First-principles data

Crystal  Space group  System  Functional  Result  measured
W<sub>2</sub>MoS<sub>4</sub>Se<sub>2</sub>  P3m1  +2% [0001] uniaxial strain  PBE+D3(BJ)  length of lattice vector a 3.195 Å; length of lattice vector c 18.78 Å; calculated density 7.500 g/cm³; mean nearest-neighbor separation 2.436 Å; minimum distance from Se to its nearest neighbors 2.529 Å; longest Se–neighbour distance in the first coordination sphere 2.530 Å  -
high-temperature clinoenstatite (MgSiO3)  C2/c  -0.75% biaxial strain in the (001) plane  DFT (PBE)  length of lattice vector a 10.11 Å; b lattice parameter 8.788 Å; length of lattice vector c 5.385 Å; calculated density 3.012 g/cm³; mean nearest-neighbor separation 1.709 Å; minimum distance from Si to its nearest neighbors 1.604 Å  unstrained MgSiO3 (phase not stated): density 3.192 g/cm³ (298 K, monoclinic crystals)
hafnium ditelluride  P-3m1  6 GPa  PBE+D3(BJ)  length of lattice vector a 3.722 Å; length of lattice vector c 6.288 Å; calculated density 9.546 g/cm³; mean nearest-neighbor separation 2.818 Å; minimum distance from Hf to its nearest neighbors 2.818 Å; longest Hf–neighbour distance in the first coordination sphere 2.818 Å  HfTe2 (CdI2 type, P-3m1) at ambient pressure: a = 3.951, c = 6.659 Å
tungsten rhenium boride WRe<sub>3</sub>B<sub>8</sub>  Imm2  -  DFT (PBEsol)  length of lattice vector a 2.891 Å; b lattice parameter 15.05 Å; length of lattice vector c 5.014 Å; calculated density 12.62 g/cm³; mean nearest-neighbor separation 1.944 Å; minimum distance from Re to its nearest neighbors 2.212 Å  -
full-Heusler MnFe<sub>2</sub>Si  -  -2% [111] uniaxial strain  DFT (PBEsol)  length of lattice vector a 5.500 Å; calculated density 7.776 g/cm³; mean nearest-neighbor separation 2.340 Å; minimum distance from Si to its nearest neighbors 2.336 Å; longest Si–neighbour distance in the first coordination sphere 2.397 Å; mean transverse strain ε<sub>trans</sub> 0.442 %  unstrained MnFe2Si (Fm-3m): a = 5.669 Å (X-ray diffraction)
iron nickel oxide FeNiO<sub>2</sub>  C2/m  -1% (100) biaxial strain  DFT (PBE)  length of lattice vector a 5.415 Å; b lattice parameter 2.876 Å; length of lattice vector c 5.105 Å; calculated density 6.392 g/cm³; mean nearest-neighbor separation 2.090 Å; minimum distance from O to its nearest neighbors 2.085 Å  -
Hf<sub>5</sub>SiN<sub>8</sub>  I-4  8 GPa  DFT (PBE)  length of lattice vector a 7.274 Å; length of lattice vector c 6.532 Å; calculated density 9.923 g/cm³; mean nearest-neighbor separation 1.932 Å; minimum distance from N to its nearest neighbors 1.791 Å; longest N–neighbour distance in the first coordination sphere 2.136 Å  -
β-TaNO  P21/c  -0.75% uniaxial strain along [100]  DFT (LDA)  length of lattice vector a 4.891 Å; b lattice parameter 5.015 Å; length of lattice vector c 5.156 Å; calculated density 11.24 g/cm³; mean nearest-neighbor separation 2.012 Å; minimum distance from O to its nearest neighbors 1.998 Å  TaNO (baddeleyite (monoclinic), P21/c): a = 4.967, b = 5.035, c = 5.183 Å (300 K, powder XRD, on the paper's own axes)